Simulation summary

formula, space group, case, functional, remark, result, experiment
orthorhombic TiZr₂HfO₈, "Pmm2, orthorhombic", -, DFT (PBEsol), -, atomic volume 10.7 A^3/atom, -
V-phase Ni₄Nb₄Si₇, -, -, DFT (PBE), -, atomic volume 13.4 A^3/atom, -
hafnium diselenide (HfSe₂), -, freestanding sheet, r2SCAN meta-GGA, -, minimum optical phonon frequency ω_min at the Γ point (imaginary modes negative) 101.5 cm-1, -
Ta2Nb4CN2, C2, +0.5% uniaxial strain along [001], DFT (PBEsol), -, atomic volume 13.5 A^3/atom, -
SbSI, Pnma, +1.5% shear strain between [010] and [100], DFT-LDA, -, energy relative to the unstrained structure 0.266 meV atom⁻¹; shear stress σ_s 0.204 GPa, -
cubic InCuCs₂I₆, "Fm-3m, cubic", at 4 gigapascals, MACE-MPA-0+D3(BJ) (machine-learned potential), -, atomic volume 34.5 A^3/atom, -
tetragonal barium iron niobate (Ba₂FeNbO₆), "P4/mmm, tetragonal", -, AM05, -, DOS within ~0.2 eV of E_F 0.258 states/eV per atom; spin polarization near the Fermi level -43.73 %; largest on-site spin moment 3.316 μB, -
Sn2Ge5Si5, P3m1, +3% uniaxial strain along [11-20], DFT (PBE), -, ⟨ε_⊥⟩ -0.587 %, -
tetragonal OsZrCa₃O₇, "I4mm, tetragonal", -, r²SCAN+rVV10, -, DOS within ~0.4 eV of E_F 0.171 states/eV per atom; spin polarization near the Fermi level -47.72 %; largest on-site spin moment 0.957 μB, -
orthorhombic Hf₂SnBaO₆, "Amm2, orthorhombic", -, PBE0@PBE, -, calculated E_g^dir 5.249 eV, -
monoclinic ordered In₀.₇₅Al₀.₂₅P, "Cm, monoclinic", [001] axis strained uniaxially by -2.4%, HSE06@PBE, -, calculated E_g^dir 1.789 eV, "In0.75Al0.25P (alloy, P63mc): band gap 2.05 eV (nanostructure, 300 K, cathodoluminescence)"
BaAg2PAs, I4mm, -, DFT (PBEsol), -, DOS within ~0.2 eV of E_F 0.370 states/eV per atom, -
hexagonal Ti₂Hf₃Ge₃, "P6₃/mcm, hexagonal", -, DFT (PBE), doubtful: it includes the strain energy of another functional's geometry, ΔE_f -0.73 eV per atom, -
T-lanthanum cuprate, "I4/mmm, tetragonal", [001] axis strained uniaxially by +2%, PET-MAD-S 1.6 (machine-learned potential), -, "energy relative to the unstrained structure 3.437 meV atom⁻¹; uniaxial stress (+ tensile, − compressive) 4.122 GPa", -
Ba3Zr2SnO9, P-3m1, -, DFT (PBE), doubtful, m_h* (harmonic average over directions) 1.232 m0, -
monoclinic MgGeZn₂O₄, "Pm, monoclinic", constrained to the MgCdZn₂O₄ lattice, DFT (PBEsol), -, calculated E_g 1.16 eV, -
Ba2TiRuO6, Pmm2, +0.75% shear strain between [010] and [100], DFT (PBEsol), -, DOS within ~0.2 eV of E_F 0.393 states/eV per atom; spin polarization near the Fermi level 9.35 %; largest on-site spin moment 0.196 μB; energy relative to the unstrained structure 0.247 meV atom⁻¹; shear stress σ_s 0.833 GPa, -
ZrC, P63/mmc, at 10 GPa, r2SCAN meta-GGA, -, density of states at the Fermi energy 0.143 states/eV per atom, -
hexagonal InAgAu₂, "P-6m2, hexagonal", -, DFT (PBE), -, atomic volume 19.4 A^3/atom, -
cubic gallium arsenide, -, [110] axis strained uniaxially by +2%, GFN1-xTB (tight binding), without LO-TO splitting, ω_max(Γ) 214 cm-1, "unstrained GaAs (F-43m): highest zone-centre phonon 269.1 cm⁻¹ (polycrystal, 295 K, micro-Raman)"
tetragonal ordered Sc₀.₇₅Al₀.₂₅N, "I4/mmm, tetragonal", -, PET-MAD-S 1.6 (machine-learned potential), -, atomic volume 10.6 A^3/atom, -
hexagonal MoNb₂N₃, "P-6m2, hexagonal", "uniaxial [1-100] strain of +3%, laterally clamped", DFT (PBE), -, DOS within ~0.4 eV of E_F 0.390 states/eV per atom, -
orthorhombic ordered Nb₀.₅Ta₀.₅Si, "Pmm2, orthorhombic", at 2.5 gigapascals, r2SCAN meta-GGA, -, a 4.625 Å; lattice constant b 7.481 Å; c-axis length 7.117 Å; theoretical density 8.902 g/cm^3; average nearest-neighbor distance 2.579 Å, -
triclinic MnAg₃Li₂F₈, "P1, triclinic", -, r2SCAN meta-GGA, -, total magnetic moment per atom 0.29 μ_B/atom, -
tetragonal AgLiCs₂Cl₄, "P4mm, tetragonal", -, DFT (PBEsol), -, a 4.911 Å; c-axis length 9.594 Å; theoretical density 3.749 g/cm^3; average nearest-neighbor distance 2.700 Å, -
silicon-I, -, -, MACE-MPA-0 (machine-learned potential), -, "Vickers hardness (empirical model) 7.425 GPa; aggregate compressional wave velocity V_P 8.158 km s⁻¹; speed of sound (shear waves, polycrystal) 4.641 km s⁻¹; Debye characteristic temperature from elastic data 561.9 K", "microindentation hardness 11.27 GPa, longitudinal speed of sound 8.47 km/s, transverse speed of sound 5.39 km/s (single crystal), Debye temperature 625 K (diamond type)"
trigonal selenium, "P3₂21, trigonal", "(0001) biaxial strain, ε = -0.5%", vdW-DF-cx, -, energy relative to the unstrained structure 0.144 meV atom⁻¹; avg. in-plane stress (+ = tension) -0.200 GPa, -
Cs2NaInCl6, Fm-3m, -, DFT (PBEsol), -, calculated E_g^dir 3.093 eV, "optical gap 4.9 eV (powder, UV-vis absorption)"
trigonal Te, P3121, "+1% biaxial strain in the (0001) plane, other dimensions held", DFT (PBE), -, calculated E_g^dir 0.247 eV, unstrained Te (P3121): band gap 0.33 eV
trigonal Ga₂InPAs₂, "P3m1, trigonal", [1-100] axis strained uniaxially by -3.6%, GFN1-xTB (tight binding), -, "energy relative to the unstrained structure 7.396 meV atom⁻¹; uniaxial stress (+ tensile, − compressive) -2.716 GPa", -
rhombohedral bismuth ferrite, -, [0001] axis strained uniaxially by +0.8%, DFT (PBE), not the ground state, total magnetic moment per atom 0.78 μ_B/atom, "BiFeO3 (perovskite): saturation moment per atom 0.01 μB (in a saturating field, 5 K, weak ferromagnetism of canted antiferromagnet, epitaxial film, SQUID magnetometry)"
tetragonal bismuth dioxide (BiO₂), "P4₂/mnm, tetragonal", Imma input geometry, DFT (PBEsol), -, DOS within ~0.4 eV of E_F 0.362 states/eV per atom; E − E_fluorite -51.75 meV atom⁻¹, -